crystal & symmetry & case & theory & remark & calculated band gap [eV] & experimental value \\
\hline
beta-cristobalite SiO₂ & I4̄2d, No. 122 & - & optB88-vdW & - & 5.83 & SiO2 (quartz, P3121): band gap 9.0 eV (approximate) \\
Pd1 Pt2 & I4/mmm, No. 139 & - & optB88-vdW & - & 0.00 & - \\
O6 Ru1 Sc1 Sr2 & Fm3̄m, No. 225 & - & DFT-LDA & not the ground state & 0.00 & - \\
La6 S1 Sb3 Se2 & C2/m, No. 12 & - & mBEEF & - & 0.00 & - \\
Bi1 Cs1 H1 Sc1 & P3m1, No. 156 & - & HSE06 hybrid DFT & - & 2.37 & - \\
Cu1 Ga1 Se1 Te1 & I2₁2₁2₁, No. 24 & (100) in-plane biaxial strain of +2.4% & PBEsol0 & - & 1.51 & Cu1 Ga1 Se1 Te1 (I-42d): band gap 1.4 eV (film, optical transmittance and reflectance) \\
Ba1 Ga1 Zn1 & Imm2, No. 44 & - & HSE06 hybrid DFT & - & 0.00 & - \\
Ge1 Mg2 O4 & Fd3̄m, No. 227 & - & HISS & - & 6.61 & Ge1 Mg2 O4 (spinel, Fd-3m): optical gap 5.1 eV (film, spectroscopic ellipsometry) \\